HSE06@PBE predicts that cubic ZrSrO3 in Pm-3m has a theoretical direct band gap of 5.588 eV. hybrid DFT (HSE06) predicts that macedonite (TiPbO3) ((001) plane strained biaxially by -1.2%) has a theoretical direct band gap of 3.945 eV. GW (G0W0 from PBE) predicts that PbF2 in Fm-3m (at 2.5 GPa) has a theoretical direct band gap of 6.606 eV. Measurements on PbF2 (cubic, Fm-3m) at ambient pressure find a band gap of 5.0 eV. hybrid DFT (HSE06) predicts that Mg3Cd2O5 in Immm has a theoretical direct band gap of 3.192 eV. HSE06@PBE predicts that wurtzite ZnTe has a theoretical direct band gap of 2.246 eV. Experiment gives ZnTe (P63mc) a band gap of 2.3 eV (nanostructure, micro-photoluminescence of single nanowires at room temperature). DFT (PBEsol) gives Ga7P4As2Sb in Cm a theoretical direct band gap of 0.706 eV. DFT (PBE) predicts that InAlN2 (indium aluminum nitride) in P3m1 ([0001] axis strained uniaxially by -1%) has a theoretical direct band gap of 1.059 eV. Experiment gives Al0.5In0.5N (alloy, wurtzite, P63mc) an optical gap of 2.56 eV (film, sputtered on sapphire, degenerate n-type 10^20-10^21 cm-3, Burstein-Moss shifted). GW (G0W0 from PBE) gives alpha-Al2O3 (at 10 GPa) a theoretical direct band gap of 9.388 eV. Experimentally, Al2O3 (α, R-3c) at ambient pressure has a band gap of 8.8 eV (direct). HSE06@PBE predicts that Ba3SrNb2O9 (barium strontium niobium oxide) in P63/mmc has a theoretical direct band gap of 5.249 eV. DFT (LDA) gives Sn2SSe3 in P-3m1 ([1-100] axis strained uniaxially by -1%) a theoretical direct band gap of 0.724 eV. DFT (r2SCAN) gives perovskite CdCsF3 a theoretical direct band gap of 5.259 eV. PBE0@PBE predicts that CdHgZr2S6 (cadmium mercury zirconium sulfide) in R32 ((0001) plane strained biaxially by -1.6%) has a theoretical direct band gap of 2.980 eV.